DFT results

crystal, symmetry, system, theory, volume [Å³/atom], experiment
A15 niobium-three-tin, No. 223, +1.5% biaxial strain in the (001) plane, r2SCAN meta-GGA, 18.9, unstrained Nb3Sn (Pm-3n): volume 18.64 Å³/atom (diffraction)
cubic gallium monoarsenide, -, -, DFT (PBEsol), 22.7, volume 22.59 Å³/atom (diffraction)
MoSrSe4, No. 88, -, r2SCAN meta-GGA, 30.1, -
TiSiC2, No. 115, -, DFT-LDA, 11.3, -
gray tin (elemental tin), -, +0.8% biaxial strain in the (110) plane, PET-OMat-S (machine-learned potential), 37.2, unstrained Sn (Fd-3m): volume 34.19 Å³/atom (diffraction)
hcp yttrium, No. 194, +0.75% biaxial strain in the (11-20) plane, DFT (PBEsol), 31.7, unstrained Y (P63/mmc): volume 33.18 Å³/atom (diffraction)
zinc-blende gallium mononitride, -, -, DFT (PBEsol), 11.4, GaN (P63mc): volume 11.52 Å³/atom (diffraction)
RbCsO6Br2, No. 160, -, r2SCAN meta-GGA, 19.1, -
rock-salt LaP, Fm-3m, -, PET-OMAD-S (machine-learned potential), 26.9, volume 27.34 Å³/atom (diffraction)
AlGaP2, No. 160, -, GFN1-xTB (tight binding), 21.9, -
kotulskite (palladium monotelluride), -, -, DFT (PBEsol), 21.0, volume 21.17 Å³/atom (diffraction)
hexagonal disilver oxide, No. 164, -, PET-MAD-S 1.6 (machine-learned potential), 14.2, Ag2O (Pn-3m): volume 17.98 Å³/atom (diffraction)